Simulation summary

According to r²SCAN-L, PtSnTiS₆ [P3m1] (using the HfSnPtS₆ cell parameters) has a theoretical minimum direct energy gap of 0.536 eV.
At the HSE06 level, Al₂Ga₃BN₆ [P3m1] shows a theoretical minimum direct energy gap of 3.895 eV.
At the HSE06 level, LaKSe₂ [R3̄m] shows a theoretical minimum direct energy gap of 3.454 eV.
According to SCAN, ZrSiO₄ [P6₃mc] has a theoretical minimum direct energy gap of 5.406 eV.
According to evGW0@r²SCAN, Hf₃SeS₅ [R3] has a theoretical minimum direct energy gap of 2.672 eV. As measured, Hf3SeS5 (alloy, P-3m1) has a band gap of 1.73 eV (300 K, optical absorption edge).
At the HSE06 level, HgCdS₂ [I4̄2d] (biaxially strained by +0.5% in the (100) plane) shows a theoretical minimum direct energy gap of 1.188 eV, an energy difference ΔE with respect to the unstrained lattice of 0.198 meV atom⁻¹ and a direction-averaged in-plane stress σip (positive for tension) of 0.246 GPa.
At the HISS level, In₂MgSe₄ [I4̄2m] shows a theoretical minimum direct energy gap of 2.443 eV.
According to r²SCANh+SOC, Ti₂CN₄ [P3̄m1] (using the Hf₂CN₄ cell parameters) has a theoretical minimum direct energy gap of 2.241 eV.